DFT results

Compound & Space group & Case & Theory & Volume per atom [Å3/atom] & expt. \\
\hline
intermetallic YPt3Ga4 & P4/mmm & - & DFT (r2SCAN) & 18 & - \\
KZnSO4F & C2/c & - & PBEsol+D3 & 13 & - \\
NaSnH (sodium tin hydride) & Ama2 & - & hybrid DFT (HSE06) & 22 & - \\
intermetallic CuAu5 & Cmmm & - & DFT-PBEsol & 16 & - \\
NaGaSe2 (sodium gallium selenide) & I-42d & - & hybrid DFT (HSE06) & 27 & - \\
1T-TaSe2 & - & - & HSE06+D3(BJ) & 20 & TaSe2 (P63/mmc): volume 21.58 Å³/atom (diffraction) \\
Ba3Sb2 & P-3m1 & - & DFT (r2SCAN) & 45 & - \\
HfTe (hafnium telluride) & P-6m2 & at 8 GPa & TM & 21 & - \\
Sr2CaGeO & P4/mmm & - & hybrid DFT (HSE06) & 24 & - \\
ordered CuGaSe1.5S0.5 & C2 & at 4 GPa & SevenNet-l3i5 (machine-learned potential) & 21 & - \\
In2TiF6 (indium titanium fluoride) & C2/m & - & PET-MAD-S 1.6 (machine-learned potential) & 18 & - \\
NbCrCo & Imma & at 3 GPa & hybrid DFT (HSE06) & 13 & - \\